DFT results

Crystal	Symmetry	measured	Theory	Remark	Calculated energy gap [eV]
W₂Se₃S	P6₃/mmc	-	r²SCAN+rVV10	-	1.10
Zr₁₀Co₉CuSn₂Bi₈	P-4	-	HSE06	-	1.14
MgSc5Ti13N20	P1	-	r2SCAN	-	0.00
CsHgP	Cmcm	-	HSE06	-	1.03
CaHf₃C₂N₂	R-3m	-	r2SCAN	-	0.00
CuNbO₃	R3c	CuNbO3 (C2/m): band gap = 1.89 eV (powder, diffuse reflectance)	HSE06	-	1.80
In3Ga4Sb3Te6	F222	-	HSE06	-	0.86
Tm₂CdO₂Cl₄	P-4m2	-	r²SCAN+D4	4f levels left out	3.58
Hf₂CH₂	P-3m1	-	r2SCAN	-	0.00
Lu5YN6	C2/m	-	r2SCAN	-	0.27
full-Heusler Fe2TiGe	Fm-3m	-	HSE06	-	1.77
LiLu₂AgMg₈S₁₂	Pm	-	HSE06	-	3.02
KNbMo₂Si₆N₁₂	R32	-	HSE06	-	2.32
MgZrIrGa	P-3	-	r2SCAN	-	0.00
MgPdCu₂H₄	I-42m	-	HSE06	-	0.87
ZnW₆O₁₂	R-3	-	r²SCANh	-	2.07